Within r²SCAN, TiMo2Ir (F-43m) is found to have a density of 11.82 g/cm^3, a mean distance to the closest neighbouring atom of 2.701 Å, a cell parameter a of 6.237 Å and a mean Ir-site bond distance (CN = 8) of 2.701 Å. BeTe (F4̄3m) was studied in PET-OMAD-S (machine-learned potential), where its bulk modulus B_0 equals 58 GPa. In experiments on BeTe (F-43m), the bulk modulus is 66.8 GPa (zinc blende (B3), powder, 300 K). Heusler MnIr₂Al (Fm3̄m) was studied in r²SCAN, where its lowest ω_opt(Γ) (< 0 if imaginary) equals 156.2 1/cm. Within HSE, Sr4SeS2Te (Pmmm) (on the lattice of Ba4SeS2Te) is found to have a lowest ω_opt(Γ) (< 0 if imaginary) of -31.20 1/cm. Within SCAN, HfAg₅ (P4/mmm) is found to have a DOS within ~0.2 eV of E_F of 0.502 states/eV per atom. Within GGA-PBEsol, LiNaMoO4 (I-4) is found to have a bulk modulus B_0 of 30 GPa. Cu₂Ag (Fd3̄m) was studied in PET-OMat-S (machine-learned potential), where its average volume per atom equals 14.0 Å³ per atom. Within PET-OMAD-S (machine-learned potential), Mg₄Te₃S (Cm) is found to have an average volume per atom of 30.2 Å³ per atom. Within GGA-PBEsol, chalcopyrite BeSiAs₂ (remark: doubtful) is found to have a relative permittivity ε_r (electronic contribution, averaged over directions) of 10.93 and a static refractive index n(0) averaged over directions of 3.306. Nb3Ni (Pm-3n) (on the lattice of Nb3Pt) was studied in TM, where its magnetic moment equals 0.00 μB/atom. CaCdO₂ (P4/mmm) was studied in vdW-DF-cx, where its theoretical bandgap equals 0.40 eV. Experiment gives Cd0.5Ca0.5O (alloy, Fm-3m) an optical gap of 2.83 eV. Within GGA-PBEsol, Y₃Ru₂Au (P4/mmm) is found to have a ΔE_f of -0.50 eV/atom. Ti2Ru3Al (P4/mmm) (+3.6% biaxial strain in the (001) plane) was studied in HSE, where its theoretical bandgap equals 0.00 eV. AuNCO (Cmcm) was studied in HSE06+D3, where its theoretical lowest direct bandgap equals 2.434 eV. Within r²SCAN, Bi₂OSe₂ (Cmc2₁) is found to have a CBM effective mass of 0.32 mₑ. HP-clinoenstatite MgSiO₃ (-0.75% biaxial strain in the (001) plane) was studied in r²SCAN, where its average volume per atom equals 10.0 Å³ per atom. In the lab, unstrained MgSiO3 (Pbca) shows a volume of 10.42 Å³/atom (diffraction). Within DFT-LDA, Mn₆Se₄TeS (Cm) (remark: doubtful: it includes the strain energy of another functional's geometry) is found to have a ΔE_f of -0.12 eV/atom. Within GGA-PBEsol, Ba₃SrAu₂O₄I₂ (Cm) is found to have a Voigt–Reuss–Hill shear modulus of 14.57 GPa, a VRH-averaged elastic modulus E of 39.36 GPa, an ω_max(Γ) of the simulation cell of 586.4 1/cm, a mixing enthalpy with respect to R3̄m Ba₂AuO₂I and R3̄m Sr₂AuO₂I of 4.696 meV atom⁻¹, a Hill-averaged Poisson ratio of 0.351 and a longitudinal acoustic velocity (polycrystalline average) of 3.183 km s⁻¹. Within r2SCAN+D3(BJ), Ti₂W₃C₅ (Amm2) is found to have a ΔE_f of -0.18 eV/atom. Within r²SCAN, Cr3Si-type Ta₃Pt is found to have a ΔE_f of -0.46 eV/atom. Within MACE-MPA-0 (machine-learned potential), K₃SbTe₃ (R3m) is found to have a ΔE_f of -0.78 eV/atom. stannite Cu₂HgSiTe₄ (I4̄2m) was studied in GGA-PBEsol (remark: without LO-TO splitting), where its highest-frequency Γ mode without LO–TO splitting equals 350 1/cm. Within r²SCAN, Pd₆In₃Ti₂Ga (Cmmm) is found to have a lowest ω_opt(Γ) (< 0 if imaginary) of 41.59 1/cm. Li₂GaAlO₄ (I4̄) was studied in mBEEF, where its theoretical bandgap equals 5.11 eV.